Calculated properties

Within r2SCAN+rVV10, monoclinic Sr6SeS5 in C2/m, #12 is found to have a volume of 28 Å³/atom.

orthorhombic Ca3Bi2O7 in Cmc2_1, #36 was studied in r2SCAN, where its volume equals 15 Å³/atom.

Within r2SCAN, orthorhombic Lu5Y3O12 in I2_12_12_1, #24 is found to have a volume of 14 Å³/atom.

NaYO2 in C2/c was studied in r2SCAN, where its volume equals 14 Å³/atom. When it is measured, the volume is 13.62 Å³/atom (diffraction).

Within r2SCAN+U, orthorhombic Ni2GaO2(BO3) in Pbam, #55 is found to have a volume of 9 Å³/atom. As measured, it has a volume of 9.27 Å³/atom (diffraction).

Within r2SCAN+rVV10, trigonal AlSiSe3 in P-31m, #162 is found to have a volume of 23 Å³/atom.

Sr2BN2Cl in Pnma was studied in r2SCAN, where its volume equals 20 Å³/atom. In the lab, it shows a volume of 19.73 Å³/atom (diffraction).

orthorhombic CuTaS3 in Pnma, #62 was studied in r2SCAN, where its volume equals 20 Å³/atom. Experimentally, it has a volume of 19.80 Å³/atom (diffraction).

SbSiTe3 in R-3 was studied in r2SCAN+rVV10, where its volume equals 32 Å³/atom.

tetragonal chalcocite (cuprous sulfide) was studied in r2SCAN, where its volume equals 15 Å³/atom. Measurements on Cu2S (P43212) find a volume of 15.02 Å³/atom (diffraction).

Within r2SCAN+rVV10, NaAlTe2 in I4/mcm is found to have a volume of 29 Å³/atom.

Within r2SCAN, orthorhombic TaO(AsO4) in Pnma, #62 is found to have a volume of 16 Å³/atom.

Within r2SCAN+U, monoclinic Sr2V3O8(OH) in P2_1/m, #11 is found to have a volume of 13 Å³/atom. In experiments on it, the volume is 12.64 Å³/atom (293 K, diffraction).

enstatite (magnesium metasilicate) was studied in r2SCAN, where its volume equals 10 Å³/atom. When it is measured, the volume is 10.40 Å³/atom (diffraction).

orthorhombic LaSb3O9 in Cmcm, #63 was studied in r2SCAN, where its volume equals 13 Å³/atom. Measurements on LaSb3O9 (P21/m) find a volume of 13.25 Å³/atom (293 K, diffraction).

monoclinic NaBiO2 in C2/c, #15 was studied in r2SCAN, where its volume equals 16 Å³/atom. When it is measured, the volume is 15.60 Å³/atom (diffraction).